Calculated properties

1. Pb3O4 [Pbam], +0.5% biaxial strain in the (001) plane: HSE06 hybrid DFT theoretical bandgap energy 2.1 eV; vs observed: unstrained Pb3O4 (red lead, P42/mbc): band gap = 2.25 eV
2. monoclinic PtC2O4 [P21/c, no. 14]: CAM-B3LYP theoretical bandgap energy 5.9 eV
3. rhombohedral ordered Cd0.4Zn0.6S0.6Se0.4 [R3m, no. 160], +0.8% axial strain in the [0001] direction: PBE0 theoretical bandgap energy 2.9 eV
4. triclinic C7H5NO5 [P-1, no. 2], under biaxial strain of -1.5% in the (001) plane: HSE06+D3 theoretical bandgap energy 3.6 eV
5. monoclinic Ba2BiTaO6, under biaxial strain of +3% in the (010) plane: DFT-LDA theoretical bandgap energy 2.3 eV; vs observed: Ba2BiTaO6 (R-3): band gap = 3.2 eV (film, 40 nm, optical absorption)
6. HgAsP [C2], -3.6% uniaxial strain along [010]: GGA-PBEsol theoretical bandgap energy 0.0 eV
7. θ-Al2Cu, +2.4% biaxial (100) strain at constant perpendicular cell length: HSE06 hybrid DFT theoretical bandgap energy 0.0 eV; vs observed: unstrained Al2Cu (Al2Cu type, I4/mcm): band gap = 0 eV (a metal, no gap)
8. trigonal V4Mo3Ru2 [P-3m1, no. 164], under 8 GPa: SOGGA theoretical bandgap energy 0.0 eV
9. tetragonal AgTl5 [P4/mmm, no. 123], at the lattice parameters of AgIn5: WC theoretical bandgap energy 0.0 eV
10. Zr2NiS4 [Cm]: PBE0 theoretical bandgap energy 1.4 eV
11. trigonal MgCu5S5Se [P3m1, no. 156], under biaxial strain of -0.75% in the (0001) plane: MS-PBEl theoretical bandgap energy 0.0 eV
12. tetragonal Na4TeO5 [I4, no. 79]: HSE06 hybrid DFT theoretical bandgap energy 3.6 eV
13. rhombohedral NaLaIn2I6 [R3, no. 146], -3% axial strain in the [0001] direction: HSE06 hybrid DFT theoretical bandgap energy 3.5 eV
14. tetragonal ordered HgS0.5Se0.25Te0.25 [I-42m, no. 121]: HSE06 hybrid DFT theoretical bandgap energy 0.0 eV
15. orthorhombic Pb2CdS2Se [Imm2, no. 44], applied [001]–[100] shear of +2.25%: HSE06 hybrid DFT theoretical bandgap energy 1.0 eV
16. high-temperature BaSiO3, under biaxial strain of -3.6% in the (100) plane: GLLB-SC theoretical bandgap energy 8.8 eV
17. In2Al3P2Sb3 [R3m]: r2SCAN meta-GGA theoretical bandgap energy 0.2 eV
18. paraguanajuatite (Bi2Se3), +1% axial strain in the [11-20] direction: r²SCAN+D3(BJ) theoretical bandgap energy 0.6 eV; vs observed: unstrained Bi2Se3 (tetradymite, R-3m): band gap = 0.27 eV (298 K)
19. rhombohedral CdHfF6 [R-3, no. 148]: r2SCAN meta-GGA theoretical bandgap energy 6.7 eV
20. orthorhombic ordered Zn0.75Hg0.25S0.75Se0.25 [Amm2, no. 38]: GGA-PBEsol theoretical bandgap energy 0.9 eV
21. tetragonal FeRhPd2 [P4/mmm, no. 123], at the lattice parameters of FeRhNi2: PBEsol+DMFT theoretical bandgap energy 0.0 eV
22. orthorhombic ordered Mg0.5Zn0.5Na2SiSe4 [Amm2, no. 38], under 2 GPa: HSE06 hybrid DFT theoretical bandgap energy 2.3 eV
23. tetragonal ordered In0.6Ga0.4N [I-4m2, no. 119]: HSE06 hybrid DFT theoretical bandgap energy 1.1 eV
24. tetragonal Sr4Li3AgTe4F4 [I-42m, no. 121]: CAM-B3LYP theoretical bandgap energy 6.2 eV